Simulation summary

Compound; Space group; Theory; Result; expt.
tetragonal Mn2NH; No. 123; DFT-r2SCAN; "mass per unit volume 6.00 g/cc; signed distance to the hull of all other phases (positive above) 20 meV per atom; cohesion energy 3.76 eV atom⁻¹; electronic DOS g(E_F) 0.32 per eV per atom"; -
tetragonal RbCoF4; No. 127; r²SCAN+U fit to orders; "spin-wave bandwidth (total-energy mapping method) 44 meV; Curie–Weiss temperature Θ_CW from exchange parameters fitted to magnetic orderings -343 K; magnon velocity from energy mapping 17.7 km/s; mean-field Néel temperature T_N from energy mapping 341 K"; -
rhombohedral CsK2Au3Bi2; No. 166; DFT-HSE06; calculated electronic band gap 1.20 eV; -
As; C2/m; DFT-r2SCAN; "mass per unit volume 4.93 g/cc; cohesion energy 2.85 eV atom⁻¹; electronic DOS g(E_F) 0.064 per eV per atom"; "As (R-3m): cohesive energy = 285.3 kJ/mol (0 K); As (grey, R-3m): density = 5.73 g/cm³ (293 K)"
orthorhombic Sc3Cu4Si4; No. 71; DFT-PBEsol; "mean linear thermal expansion coefficient at 300 K (full QHA, PBEsol) 11.5 10⁻⁶/K; proportion of the expansion from γ > 0 modes offset by γ < 0 modes at 300 K in PBEsol 0.0 %"; -
Cs3FeF5; C2/m; r²SCAN+U; magnetic moment 0.00 μB per atom; -
monoclinic LiFeNbO4; No. 8; r²SCAN+U; E(lowest non-FM order) − E(FM) -34.6 meV per magnetic atom; -
tetragonal HfTi2NbGe; No. 139; DFT-r2SCAN; "mass per unit volume 8.19 g/cc; signed distance to the hull of all other phases (positive above) 28 meV per atom; cohesion energy 5.63 eV atom⁻¹; electronic DOS g(E_F) 0.80 per eV per atom"; -
naquite (iron monosilicide); -; DFT-PBE; "modulus of rigidity (G) 142 GPa; Young modulus 350 GPa"; shear modulus = 116.5 GPa (ultrasonic interferometry with synchrotron X-rays), Young's modulus = 310 GPa
cubic MgZr3; No. 221; DFT-r2SCAN; calculated electronic band gap 0.00 eV; -
hexagonal Mo2P3; No. 194; DFT-r2SCAN; magnetic moment 0.00 μB per atom; -
Sc2Pt2Al; P4/mbm; DFT-r2SCAN; "mass per unit volume 9.24 g/cc; cohesion energy 5.72 eV atom⁻¹; electronic DOS g(E_F) 0.745 per eV per atom"; -